DFT results

Compound	Symmetry	Case	observed	Functional	Remark	Highest Γ-point phonon frequency [1/cm]
Ni2In-type MnCoGe	-	-	-	r²SCAN	without LO-TO splitting	300
SrC2	P42/mnm	-	SrC2 (I4/mmm): highest zone-centre phonon 1850 cm⁻¹ (powder)	rev-vdW-DF2	without LO-TO splitting	1884
orthorhombic HgP2	Pna21, no. 33	-	-	PET-OMat-S+D3(BJ) (machine-learned potential)	without LO-TO splitting	468
monoclinic KTlIn2Cl4	P2/m, no. 10	-	-	SevenNet-0 (machine-learned potential)	without LO-TO splitting	164
tetragonal Cu3SbTe4	I-42m, no. 121	-	-	PET-OMAD-S (machine-learned potential)	without LO-TO splitting	187
K3RbGe2As4	Cm	-2% uniaxial strain along [100]	-	r²SCAN	without LO-TO splitting	272
ZrZnIn2	P4/mmm	-	-	PET-OMat-S (machine-learned potential)	without LO-TO splitting	190
trigonal MoHf2C3	P3m1, no. 156	-	-	HSE06	without LO-TO splitting	716
cubic MgHfPtZn	F-43m, no. 216	-	-	SevenNet-l3i5 (machine-learned potential)	without LO-TO splitting	273
monoclinic PSe2	C2, no. 5	-	-	r2SCAN+D3(BJ)	without LO-TO splitting	397
tetragonal SrMgBeN2	I4mm, no. 107	-	-	MACE-MPA-0 (machine-learned potential)	without LO-TO splitting	1283
cubic SrLaAuGa	F-43m, no. 216	-	-	HSE06	without LO-TO splitting	131
monoclinic FrAgCu2Se2	C2/m, no. 12	-2% biaxial strain in the (010) plane	-	PBEsol	without LO-TO splitting	332
trigonal Na2CaO2	P-3m1, no. 164	-	-	PET-OMat-S+D3(BJ) (machine-learned potential)	without LO-TO splitting	418
tetragonal MgCdPb2N4	I-4, no. 82	-	-	PBEsol	without LO-TO splitting	533
rhombohedral Cd2Zn3S2Te3	R3m, no. 160	at 1.5 GPa	-	r²SCAN	without LO-TO splitting	322